| Formula | Symmetry | System | Theory | Remark | Result | expt. |
|---|---|---|---|---|---|---|
| silica | P6222 | (0001) biaxial strain, ε_∥ = +3%, ε_⊥ = 0 | BKS (force field) | - | energy relative to the unstrained cell 26.91 meV/atom; mean in-plane stress, positive in tension 9.951 GPa | - |
| aluminum chloride | - | ultrathin sheet, isotropic in-plane strain of +2% | WC | - | calculated smallest direct gap 5.569 eV | - |
| PbZrNAs | P3m1 | at 4 GPa | rev-vdW-DF2 | - | lattice constant a 3.408 Å; lattice constant c 8.426 Å; density 7.590 g/cm³; mean distance to the nearest neighbour 2.378 Å; shortest distance from As to its first shell of neighbours 2.645 Å; longest distance from As to its first shell of neighbours 2.645 Å | - |
| AlInSb2 | Pmn21 | (100) biaxial strain, ε = +0.75% | WC | - | calculated band gap 0.29 eV | - |
| GaIn3PAs3 | Pmm2 | [100] axis strained uniaxially by -0.75% | LAK | - | energy relative to the unstrained cell 0.468 meV/atom; uniaxial stress, positive in tension -0.701 GPa | - |
| Fe2OTe | R-3m | - | PBEsol | not the ground state | net magnetic moment 1.53 μB/atom | - |
| MoTaTe4 | - | ultrathin sheet | PBEsol | - | work function 4.81 eV | - |
| La2AsN2 | I4/mmm | P = 2 GPa | r2SCAN | - | volume 21.1 Å³/atom | - |
| ReWS4 | P-6m2 | - | rev-vdW-DF2 | doubtful: it includes the strain energy of another functional's geometry | formation energy -0.66 eV/atom | - |
| B5AlN4P2 | Cm | - | PBE | - | density of states within about 0.4 eV of the Fermi level 0.118 states/eV per atom | - |
| CrVO2S2 | Cmmm | - | LDA | doubtful: it includes the strain energy of another functional's geometry | formation energy -1.63 eV/atom | - |
| Sb4S3Te3 | Immm | at 8 GPa | SCAN | - | density of states within about 0.2 eV of the Fermi level 0.500 states/eV per atom | - |
| cubic perovskite cesium lead bromide | - | - | PBE | - | calculated smallest direct gap 1.388 eV | - |
| VTiHf2O8 | Cm | - | PBEsol | doubtful | hole mass (harmonic mean over directions) 5.186 m_e | - |
| SiTa | I-4m2 | - | PBEsol | - | volume 16.4 Å³/atom | - |
| Co4MoTi | F-43m | - | PET-OMat-S (machine-learned potential) | - | shear modulus (Hill average) 107.1 GPa; Young's modulus (Hill average) 271.9 GPa; elastic constant C11 313.9 GPa; elastic constant C12 137.2 GPa; elastic constant C44 121.9 GPa; Poisson's ratio (Hill average) 0.269 | - |
| Mg2Li | P-62m | - | PET-OMat-S (machine-learned potential) | - | shear modulus (Hill average) 14.12 GPa; Young's modulus (Hill average) 36.23 GPa; energy relative to the P-3m1 structure -16.51 meV/atom | - |
| InCuAgNi3 | P-6m2 | P = 2.5 GPa | vdW-DF | - | volume 14.6 Å³/atom | - |
| RuCo2Si6 | P-3m1 | +3% uniaxial strain along [0001] | MACE-MPA-0 (machine-learned potential) | - | energy relative to the unstrained cell 5.154 meV/atom; uniaxial stress, positive in tension 4.058 GPa | - |
| PbTiBa2O6 | Amm2 | - | LAK | doubtful | hole mass (harmonic mean over directions) 1.387 m_e | - |
| bismuth ferrite | R3m | - | PBE | not the ground state | density 8.245 g/cm³; mean distance to the nearest neighbour 2.012 Å; lattice constant a 5.553 Å; lattice constant c 7.078 Å; mean distance from the Fe site to its 6 nearest neighbours 1.997 Å | BiFeO3 (rhombohedral R3c): density 8.33 g/cm³ (powder, X-ray density, XRD Rietveld) |
| LiNbO3-type FeTiO3 | - | - | SevenNet-l3i5 (machine-learned potential) | not the ground state | volume 10.9 Å³/atom | FeTiO3 (R-3): volume 10.53 Å³/atom (diffraction) |
| strontium zirconate | P4/mbm | - | r2SCAN | - | bulk modulus 158 GPa | SrZrO3 (Pnma): bulk modulus 157 GPa (powder, quoted from McKnight et al. and Knight and Bull) |
| TiHf2O6 | P-3m1 | - | PBEsol | - | mean electron effective mass 1.82 m_e | - |
| TaNb2N3 | C2/m | at 5 GPa | PET-OMat-S (machine-learned potential) | - | volume 10.9 Å³/atom | - |
| Pd4LaCaGe4 | C2/m | - | PBEsol | - | lattice constant a 10.93 Å; lattice constant b 4.336 Å; lattice constant c 8.647 Å; density 7.909 g/cm³; mean distance to the nearest neighbour 2.620 Å; β of the conventional cell 113.5 ° | - |
| CdSnS2 | P4/mmm | [100] axis strained uniaxially by +1% | r2SCAN | without LO-TO splitting | highest zone-center phonon frequency 192 cm-1 | - |
| HfSi5N8 | Pm | - | PBE | - | volume 11.6 Å³/atom | - |
| A-type lanthanum oxide | - | (0001) biaxial strain, ε = +1.5% | revPBE | - | static dielectric constant 39.4 | unstrained La2O3 (P-3m1): static permittivity 30 (approximate value) |
| zirconium monotelluride | P-6m2 | (0001) biaxial strain, ε = +1.5% | LDA | - | volume 23.3 Å³/atom | unstrained ZrTe (P-6m2): volume 23.68 Å³/atom (diffraction) |
| NaAs | P212121 | P = 1 GPa | PBE0@PBE | doubtful: the cell may not be fully relaxed | calculated smallest direct gap 1.819 eV | - |
| Cd7S5Se2 | I-4m2 | +2.25% shear strain between [001] and [110] | LDA | - | mean electron effective mass 0.07 m_e | - |